HfSnS4, sheet; hybrid DFT (HSE06); conduction band minimum below the vacuum level: 6.1 eV
orthorhombic magnesium germanium nitride, +1.5% strain applied along the [001] axis; mBJ; computed energy band gap: 4.3 eV; vs observed: MgGeN2 (Pna21): band gap = 4.28 eV (film, optical transmittance)
GaAl2As3 (Imm2); DFT-PBEsol; static dielectric constant ε$_0$: 13
Mn6IrNiN2 (Fm-3m); SevenNet-l3i5 (machine-learned potential); E$_{form}$: -0.2 eV/atom
rhombohedral germanium(II) telluride; SevenNet-l3i5 (machine-learned potential); volume per atom: 28 Å³/atom; vs observed: GeTe (Fm-3m): volume = 27.27 Å³/atom (diffraction)
RuNi$_2$Ga (Fm-3m); vdW-DF; near-Fermi-level density of states (DOS, window half-width ≈ 0.2 eV): 1.464 states/eV per atom; mean Fermi velocity ⟨v$_F$⟩: 1.748 10⁵ m/s; spin polarization P close to the Fermi level: -46.21 %; maximum site-projected spin moment: 0.952 μ_B
L10 NiFe (P4/mmm); DFT-PBEsol (remark: doubtful: it includes the strain energy of another functional's geometry); ΔE (vs. C2/m phase): -38.56 meV/atom
Lu$_4$Ti$_3$O$_{12}$ (R-3), (0001) biaxial strain, ε$_∥$ = -3%, ε$_⊥$ = 0; mBJ (remark: doubtful); m$_h$* (harmonic average over directions): 2.268 m_0
Ta$_3$Mn$_3$Al$_2$ (R3m); DFT-PBE (remark: doubtful); near-Fermi-level density of states (DOS, window half-width ≈ 0.2 eV): 0.878 states/eV per atom; spin polarization P close to the Fermi level: -15.80 %; maximum site-projected spin moment: 1.736 μ_B
NbMoSeSTe$_2$ (P3m1); rev-vdW-DF2; near-Fermi-level density of states (DOS, window half-width ≈ 0.2 eV): 0.618 states/eV per atom
lead(II) titanate (P4mm), (100) biaxial strain, ε$_∥$ = +3.6%, ε$_⊥$ = 0; WC; computed lowest direct bandgap: 2.095 eV
SrSiSb$_2$ (P3m1); DFT-PBEsol; E$_{form}$: 0.1 eV/atom
ordered InSe$_{0.5}$S$_{0.5}$ (Pm), -3% strain applied along the [100] axis; PBEsol+D3(BJ); computed energy band gap: 0.6 eV
SnS2, sheet, on the lattice of WS2; DFT-PBE; near-Fermi-level density of states (DOS, window half-width ≈ 0.2 eV): 0.530 states/eV per atom
scandium orthotantalate (Pnc2); DFT (r2SCAN); computed lowest direct bandgap: 4.118 eV
CdAg$_4$Sb$_2$ (R-3m); DFT-PBE; volume per atom: 22 Å³/atom